Calculated properties

When MgSiP2 (I-42d) is measured, the band gap is 2.34 eV (chalcopyrite, UV-vis-NIR transmittance).
Q: What does r²SCAN give for chalcopyrite MgSiP$_2$?
A: The computed bandgap is 1.62 eV.

Task: estimate the rev-vdW-DF2 result for AsO$_2$ in Im$\bar{3}$m.
Answer: mean density of states in a window of roughly ±0.4 eV centred on E$_F$ 0.568 states/eV per atom

Q: What does SevenNet-l3i5 (machine-learned potential) give for Mg6TiS8 in Fm-3m?
A: The incompressibility is 62 GPa.

Task: estimate the WC result for Cu$_3$CoPtNi in P4mm.
Answer: net magnetic moment μ 0.36 Bohr magnetons per atom

Task: estimate the r²SCAN result for Pb$_4$Zn$_4$S$_7$Se in P3m1.
Answer: formation energy -0.66 eV atom⁻¹

Task: estimate the MACE-MPA-0 (machine-learned potential) result for PdCuSn6 in R-3.
Answer: formation energy -0.07 eV atom⁻¹

Task: estimate the r²SCAN result for In$_3$Al$_3$P$_4$As$_2$ in P3m1 (biaxial ε$_∥$ = +1%, (0001) plane) (remark: doubtful).
Answer: electron band mass 0.12 m_e

Task: estimate the PET-MAD-S 1.6 (machine-learned potential) result for ordered Ge$_{0.2}$Si$_{0.8}$C in P3m1 (at the lattice parameters of SnSi$_4$C$_5$).
Answer: Hill shear modulus 159.1 GPa, VRH-averaged elastic modulus E 357.6 GPa, elastic constant C$_{11}$ 395.1 GPa, elastic constant C$_{12}$ 63.78 GPa, elastic constant C$_{13}$ 23.12 GPa and elastic constant C$_{33}$ 417.8 GPa

Q: What does MEAM (force field) give for VNi$_7$ in Fm$\bar{3}$m?
A: The incompressibility is 183 GPa.

Task: estimate the GGA-PBEsol result for K$_2$SrCd$_2$Te$_4$ in C2/m (biaxial ε$_∥$ = -2.4%, (010) plane).
Answer: mean atomic volume 34.0 Å3/atom

Task: estimate the PET-OMAD-S (machine-learned potential) result for ZrAl$_5$C$_4$ in P3m1.
Answer: formation energy 0.11 eV atom⁻¹

Task: estimate the r²SCAN result for Ca$_2$SbPO$_6$ in Cmcm.
Answer: formation energy -2.75 eV atom⁻¹